First-principles data

[DFT (PBEsol)] Cd1 S3 Zn2 [P3m1], +1.2% (0001) biaxial strain: calculated direct gap Eg,dir = 1.270 eV
[HSE06@PBE] Mo2S3Se [P3m1]: calculated direct gap Eg,dir = 1.964 eV
[DFT (PBEsol)] ScAl3O6 [Cm]: calculated direct gap Eg,dir = 4.204 eV
[DFT-LDA] Al1 Ga1 O3 [R32]: calculated direct gap Eg,dir = 4.332 eV; vs experimental value: Al1 Ga1 O3 (alloy, R-3c): band gap = 6.45 eV (film, XPS energy-loss onset)